formula & space group & case & method & basal-plane ρ$_{e}$-ph at 300 K [μΩ-cm] & c-axis ρ$_{e}$-ph at 300 K [μΩ-cm] & total EPC strength λ & electron mean free path λ (300 K) [nm] & measured \\
\hline
Hf$_{2}$InC MAX phase & P6$_{3}$/mmc, hexagonal & at 16 GPa & PBEsol & 7.745 & 35.43 & 0.153 & 17.52 & Hf2InC (P63/mmc) at ambient pressure: resistivity 20 μΩ cm (polycrystal, 295 K), resistivity 19 μΩ cm (300 K) \\
tetragonal YMo$_{5}$ intermetallic & P4/mmm, tetragonal & on the lattice of ScMo5 & r²SCAN & 10.38 & 23.26 & 0.440 & 7.407 & - \\